{"formula": "tetragonal AuPt", "sg": "P4/mmm, No. 123", "xc": "PBEsol", "remark": "without LO-TO splitting", "top optical phonon [cm⁻¹]": 175}
{"formula": "LiAsO3", "sg": "R3m", "xc": "r2SCAN+D3(BJ)", "mean electron mass [electron masses]": 0.41}
{"formula": "trigonal In8TeS3Se4", "sg": "P3m1, No. 156", "case": "+2% strain along the [1-100] axis, no transverse cell relaxation", "xc": "r2SCAN+D3(BJ)", "mean distance to the nearest neighbour [Å]": 2.633, "shortest distance from Se to its first shell of neighbours [Å]": 2.647, "longest distance from Se to its first shell of neighbours [Å]": 2.658}
{"formula": "CdHgSTe", "sg": "P3m1", "case": "+1.6% biaxial strain in the (0001) plane", "xc": "HSE06", "computed band gap [eV]": 0.00}
{"formula": "siderite (FeCO3)", "sg": "R-3c", "xc": "PBEsol", "density [g/cm³]": 4.096, "mean distance to the nearest neighbour [Å]": 1.457, "lattice constant a [Å]": 4.675, "lattice constant c [Å]": 14.89, "mean distance from the Fe site to its 6 nearest neighbours [Å]": 2.110, "experiment": "density 3.96 g/cm³ (siderite, specific gravity), a = 4.72, c = 15.46 Å (siderite)"}
{"formula": "monoclinic Ta8Nb2C5", "sg": "C2/m, No. 12", "case": "+4.5% strain along the [100] axis, no transverse cell relaxation", "xc": "PET-OMat-S (machine-learned potential)", "energy relative to the unstrained cell [meV/atom]": 33.31, "uniaxial stress, positive in tension [GPa]": 16.23}
{"formula": "klockmannite cupric selenide", "xc": "PET-MAD-S 1.6 (machine-learned potential)", "volume [Å³ per atom]": 19.9, "experiment": "volume 19.31 Å³/atom (diffraction)"}
{"formula": "hcp cobalt metal", "case": "(0001) plane strained biaxially by +0.8%", "xc": "PW91", "net moment [μB per atom]": 1.54, "experiment": "unstrained Co (P63/mmc): saturation moment per atom 1.72 μB (bulk)"}
{"formula": "monoclinic Ag5CuSn2", "sg": "Pm, No. 6", "xc": "PBE+D3(BJ)", "energy of formation [eV per atom]": 0.02}
{"formula": "NbIr3", "sg": "Pm-3m", "case": "at 7.5 GPa", "xc": "PET-OMAD-S (machine-learned potential)", "shear modulus (Hill average) [GPa]": 208.2, "Young's modulus (Hill average) [GPa]": 517.7, "elastic constant C11 [GPa]": 539.8, "elastic constant C12 [GPa]": 234.6, "elastic constant C44 [GPa]": 256.3, "Poisson's ratio (Hill average)": 0.243}
{"formula": "trigonal Mn3Co6Ga2Ge", "sg": "P-3m1, No. 164", "case": "under uniaxial strain of -1.5% in the [11-20] direction", "xc": "PBE", "volume [Å³ per atom]": 11.6}
{"formula": "ω-elemental tantalum", "xc": "PBE", "computed band gap [eV]": 0.00, "experiment": "Ta (phase not stated): band gap 0 eV (a metal, no gap)"}
{"formula": "monoclinic TiTaVSi6", "sg": "P2, No. 3", "case": "under uniaxial strain of +1% in the [010] direction", "xc": "revTPSS", "density of states within about 0.2 eV of the Fermi level [states/eV per atom]": 0.301}
{"formula": "Ce2YScO6", "sg": "P3m1", "case": "+4.5% shear strain between [0001] and [1-100]", "xc": "MACE-MPA-0 (machine-learned potential)", "energy relative to the unstrained cell [meV/atom]": 5.956, "shear stress [GPa]": 3.077}
{"formula": "hexagonal NbCrGe", "sg": "P-62m, No. 189", "case": "+4.5% strain along the [0001] axis, no transverse cell relaxation", "xc": "TPSS", "density of states within about 0.2 eV of the Fermi level [states/eV per atom]": 0.640}
{"formula": "rhombohedral HfZrC2", "sg": "R-3m, No. 166", "case": "+5.4% shear deformation between [0001] and [1-100]", "xc": "PBEsol", "density of states within about 0.2 eV of the Fermi level [states/eV per atom]": 0.142, "energy relative to the unstrained cell [meV/atom]": 21.58, "shear stress [GPa]": 10.12}
{"formula": "cubic Ga3InSb4", "sg": "P-43m, No. 215", "xc": "PBEsol", "energy of formation [eV per atom]": -0.10}
{"formula": "orthorhombic TaW2", "sg": "Fmmm, No. 69", "case": "under uniaxial strain of -1% in the [100] direction", "xc": "SevenNet-l3i5 (machine-learned potential)", "energy relative to the unstrained cell [meV/atom]": 0.989, "uniaxial stress, positive in tension [GPa]": -1.887}
{"formula": "CrI2", "case": "sheet", "xc": "HSE06", "net moment [μB per atom]": 1.33}
{"formula": "orthorhombic VW2NbS8", "sg": "Pmm2, No. 25", "case": "biaxially strained by +1.5% in the (010) plane, cell otherwise fixed", "xc": "PBE+D3(BJ)", "net moment [μB per atom]": 0.02}
{"formula": "α-trilithium nitride", "case": "biaxially strained by +3% in the (10-10) plane, cell otherwise fixed", "xc": "r²SCAN", "computed band gap [eV]": 1.24, "experiment": "unstrained Li3N (P6/mmm): band gap 2.2 eV (300 K)"}
{"formula": "tetragonal Al5P2As2Sb", "sg": "I-4m2, No. 119", "xc": "r2SCAN+rVV10", "remark": "doubtful: it includes the strain energy of another functional's geometry", "energy of formation [eV per atom]": -0.54}
{"formula": "trigonal Si2CGe", "sg": "P3m1, No. 156", "xc": "PBE", "volume [Å³ per atom]": 15.6}
{"formula": "TiPdSi2", "sg": "Pmn21", "case": "+3% uniaxial strain along [100], other dimensions held", "xc": "PBEsol", "density of states within about 0.2 eV of the Fermi level [states/eV per atom]": 0.471}
{"formula": "trigonal Sn2Si4C3Ge3", "sg": "P3m1, No. 156", "case": "under uniaxial strain of +1.6% in the [1-100] direction", "xc": "rev-vdW-DF2", "density of states within about 0.4 eV of the Fermi level [states/eV per atom]": 0.174, "energy relative to the unstrained cell [meV/atom]": 2.138, "uniaxial stress, positive in tension [GPa]": 2.381}
{"formula": "rock-salt vanadium(III) nitride", "xc": "PBE", "energy of formation [eV per atom]": -1.00, "experiment": "formation enthalpy -217.3 kJ/mol, or -1.126 eV/atom (B1)"}
{"formula": "orthorhombic Sc2GaN3", "sg": "Immm, No. 71", "xc": "PBEsol", "bulk modulus [GPa]": 213}
{"formula": "thortveitite-type magnesium diarsenate", "xc": "PBEsol", "energy of formation [eV per atom]": -1.93}
{"formula": "FeTe (ferrous telluride)", "case": "two-dimensional crystal", "xc": "WC", "remark": "doubtful", "density of states within about 0.2 eV of the Fermi level [states/eV per atom]": 0.570, "spin polarisation near the Fermi level [%]": 7.65}
{"formula": "Cs2Cd2Cl3I3", "sg": "P-4m2", "xc": "PBE", "lattice constant a [Å]": 5.717, "lattice constant c [Å]": 11.45, "density [g/cm³]": 4.339, "mean distance to the nearest neighbour [Å]": 3.035}
{"formula": "orthorhombic WTeO3Se3", "sg": "Cmm2, No. 35", "case": "pressure: 3 GPa", "xc": "LDA", "longest distance from W to its first shell of neighbours [Å]": 1.823, "change in volume [%]": -7.679}
{"formula": "InAlN2", "sg": "P-6m2", "xc": "HSE06@PBE", "computed smallest direct gap [eV]": 2.399, "experiment": "Al0.5In0.5N (alloy, wurtzite, P63mc): optical gap 2.56 eV (film, sputtered on sapphire, degenerate n-type 10^20-10^21 cm-3, Burstein-Moss shifted)"}